r2SCAN meta-GGA gives C substituting for N (1-fold site) in GaAlNAs (space group P3m1) (12.5% C) a density of states within about 0.4 eV of the Fermi level of 0.091 states/eV per atom.

MACE-MPA-0+D3(BJ) (machine-learned potential) gives a P_S center (site 4 of 9) in Hf3Zr2S9Se (space group Cm, No. 8) (1 in 18) a substitution energy of 2.34 eV.

r2SCAN meta-GGA predicts that TiVSi4 (space group Amm2) has a volume of 13.5 Å³/atom.

DFT (PBEsol) gives AgCuAl2 (110) (space group Pmmm, No. 47) (4.1 Å film) a work function of 4.45 eV.

DFT (PBEsol) gives a neutral V_C center in Si2CGe (space group P-4m2, No. 115) (32-atom cell, from the pure elements) (remark: doubtful) a defect formation energy of 0.13 eV.

HSE06+D3(BJ)-ATM gives lanthanum silver oxysulfide (100) (space group P4/nmm, No. 129) (16.4 Å film) an electron affinity of 2.47 eV.

DFT (PBEsol) predicts that a neutral C-on-Si antisite (site 3 of 6) in Si6C5Ge (space group P1) (36-atom cell) has a density of states within about 0.4 eV of the Fermi level of 0.091 states/eV per atom.

r2SCAN meta-GGA gives a neutral V_H center (site 1 of 3) in Ba2H6CoO6 (space group P21/c, No. 14) (30-atom cell) a net spin moment of the cell of 5 μB and a largest spin moment on one atom of 2.541 μB.

In experiments on SiO2 (phase not stated), the mean surface energy is 0.287 J/m². DFT (PBE) predicts that α-cristobalite silicon(IV) oxide (001) (5.3 Å film) (remark: doubtful: it includes the strain energy of another functional's geometry) has a surface energy of 1.90 J/m2.

Experimentally, PbS0.5Se0.5 (alloy, Fm-3m) has a band gap of 0.33 eV (300 K). HSE06 hybrid DFT predicts that ordered PbS0.5Se0.5 (space group Pmm2, No. 25) has a calculated band gap of 0.97 eV.

Experiment gives the (110) surface of Al (Fm-3m) a work function of 4.28 eV (fcc, (110) face). DFT (PBEsol) predicts that the (110) surface of Al (space group Fm-3m) (8.5 Å film) has a work function of 3.95 eV.

HSE06@PBE predicts that a sheet of Hf2ZrSe6 (space group C2/m, No. 12) (1 layer) has a calculated band gap of 1.24 eV.

r2SCAN+rVV10 predicts that a Pb_In center in InGa3Se3S (space group P3m1, No. 156) (under +2% of biaxial strain in the (0001) plane (on the ordered crystal's own axes), 1 in 4) (remark: doubtful: the moment doesn't fit the electron count, so bands are partly filled on this k-mesh) has a net spin moment of the cell of 0.683 μB and a largest spin moment on one atom of 0.112 μB.

vdW-DF-cx predicts that a neutral Si vacancy (site 3 of 3) in Pd2Ni2GeSi3 (space group Pm) (32-atom cell) has a density of states within about 0.4 eV of the Fermi level of 0.294 states/eV per atom.

PBE+D3(BJ) predicts that a Bi_Se center (site 2 of 5) in Hf2Sn2S3Se5 (space group Pm, No. 6) (1 in 10) (remark: doubtful) has a substitution energy of 1.07 eV.

DFT-LDA gives PtNiSi2 (010) (space group Pmc21, No. 26) (5.9 Å film) a surface energy of 2.59 J/m2.

In the lab, InN (P63mc) shows a volume of 15.39 Å³/atom (diffraction). MACE-MPA-0+D3(BJ) (machine-learned potential) gives wurtzite InN (space group P63mc) a volume of 15.8 Å³/atom.

DFT (PBEsol) gives the (11-20) surface of CoCu (space group P-6m2) (4.9 Å film) a surface energy of 2.34 J/m2.

DFT (PBEsol) gives ZrGaH3 (001) (space group Cmcm, No. 63) (5.5 Å film) a calculated band gap of 0.00 eV.

DFT (PBEsol) predicts that Pb2Si2GeC3 (space group Fmm2, No. 42) (remark: doubtful: the cell and its end members may not have kept one structure) has an energy of mixing from PbSiGe2 and PbSiC2 in the P-4m2 structure of 145.8 meV/atom.

MACE-MPA-0+D3(BJ) (machine-learned potential) gives Mg6TeSeO12 (space group R-3, No. 148) a shear modulus (Hill average) of 74.22 GPa, a Young's modulus (Hill average) of 189.2 GPa, an elastic constant C11 of 250.4 GPa, an elastic constant C12 of 91.83 GPa, an elastic constant C13 of 88.00 GPa and an elastic constant C33 of 224.0 GPa.

Experiment gives CuInSe2 (I-42d) a volume of 24.30 Å³/atom (293 K, diffraction). PET-OMAD-S (machine-learned potential) predicts that alpha-copper indium selenide has a volume of 24.1 Å³/atom.

DFT (PBEsol) predicts that the (001) surface of pyrite-type CdS2 (space group Pa-3) (12.6 Å film) has an ionization energy of 4.99 eV.

DFT (PBEsol) predicts that Mg substituting for Na in NaAlSi (space group P4/nmm) (25% Mg) has a density of states within about 0.4 eV of the Fermi level of 0.228 states/eV per atom.